Computed values

Tl3Br2I [P-6m2], -0.5% uniaxial strain along [0001] by PET-OMAD-S (machine-learned potential) => volume 36.9 Å^3/atom
Cd$_{2}$SSe [P3m1], -3% biaxial strain in the (0001) plane by MACE-MPA-0 (machine-learned potential) => volume 27.2 Å^3/atom
Cu$_{2}$SrO$_{2}$ [I4$_{1}$/amd], +1.6% biaxial strain in the (001) plane by GGA-PBE => volume 15.5 Å^3/atom
NiCoSi$_{2}$ [Pmc2$_{1}$] by r2SCAN meta-GGA => volume 11.7 Å^3/atom
RuMgP$_{2}$ [R3m] by GGA-PBE => volume 20.8 Å^3/atom
Al$_{3}$In$_{3}$AsSb$_{5}$ [Pmm2] by MACE-MPA-0+D3(BJ) (machine-learned potential) => volume 30.5 Å^3/atom
AlIn2GaO6 [R3] by GGA-PBEsol => volume 10.6 Å^3/atom
WVSi$_{4}$ [F222] by DFT-LDA => volume 12.8 Å^3/atom
InTl [Imma] by GGA-PBE => volume 28.9 Å^3/atom
Ge2Au2Te5 [P-3m1] by r2SCAN+rVV10 => volume 25.2 Å^3/atom
YSc2InN4 [R3m] by PET-MAD-S 1.6+D3(BJ) (machine-learned potential) => volume 12.3 Å^3/atom
2H-SiC, started as wurtzite by MEAM (force field) => volume 10.3 Å^3/atom [expt.: volume 10.34 Å³/atom (diffraction)]